Computed values

vdW-DF3-opt2 gives chromium(III) oxychloride (space group Pmmn) a spin moment at the Cr site of 2.34 μB.

r²SCAN+D3 gives magnesium chromite (space group Fd$\bar{3}$m) a spin moment at the Cr site of 2.41 μB. Experimentally, MgCr2O4 (Fd-3m) has an ordered moment of 2.63 μB (for Cr, 4.2 K).

PBE+U predicts that CrP4 (space group C2/c) has a spin moment at the Cr site of 1.84 μB.

r²SCAN+rVV10 gives clinopyroxene LiCrGe$_{2}$O$_{6}$ (space group P2$_{1}$/c) a spin moment at the Cr site of 2.35 μB. Experiment gives it an ordered moment of 2.33 μB (for Cr).